crystal; space group; case; functional; remark; result; observed
scandium niobate (ScNbO4); C2/m, no. 12; -; DD-PBE0; -; theoretical band-gap energy 5.22 eV; ScNbO4 (monoclinic wolframite-type, P2/c): band gap 4.8 eV (powder, UV-vis diffuse reflectance)
MgAl2Se4; I-42m, no. 121; biaxial ε_∥ = +3%, (001) plane; QSGW; -; theoretical smallest direct gap 3.937 eV; -
Rb4AuBr2Cl; P2/m, no. 10; -; TASK; doubtful; average electron effective mass 1.10 m0; -
HfTi2SnC4; P3m1, no. 156; -; optB88-vdW; doubtful: it includes the strain energy of another functional's geometry; E_form -0.12 eV atom⁻¹; -
NiPtBr6; R-3, no. 148; -; DFT-PBEsol; not the ground state; bulk modulus B 38 GPa; -
ordered Mg0.25Hg0.5Zn0.25Te; Pmm2, no. 25; -; r2SCAN+D3(BJ); -; mean atomic volume 32.6 Å³ per atom; -
Ni6BSi2; P-62m; -; DFT-PBEsol; -; "basal-plane ρ_e-ph at 300 K 24.99 μΩ-cm; e-ph resistivity at 300 K (I ∥ c) 13.98 μΩ-cm; λ 0.334; electronic MFP λ_e (T = 300 K) 6.416 nm"; -
NbNiCo4; F-43m; -; DFT-r2SCAN; without LO-TO splitting; ω_max(Γ) 390 cm⁻¹; -
FrLuSe2; R-3m, no. 166; biaxial ε_∥ = -0.8%, (10-10) plane; SCAN+rVV10; -; mean atomic volume 31.0 Å³ per atom; -
LuInSi2O7; C2; -; MGGAC; -; average electron effective mass 0.46 m0; -
HfTi2Fe; Immm, no. 71; -; MACE-MPA-0 (machine-learned potential); -; wavenumber of the lowest-lying optical phonon at the Brillouin zone centre (negative if imaginary) 101.6 cm⁻¹; -
gamma-TaNO; -; biaxial ε_∥ = +2.4%, (100) plane; DFT-PBEsol; -; "strain-induced change in total energy 16.87 meV per atom; average in-plane stress (tensile positive) 8.370 GPa"; -